Benchmark for C6H2O2N2Cl2 (P-1)

Volume. Calculations give 12.89 Å³/atom with r2SCAN+rVV10. Measurements give 13.42 Å³/atom (173 K, diffraction).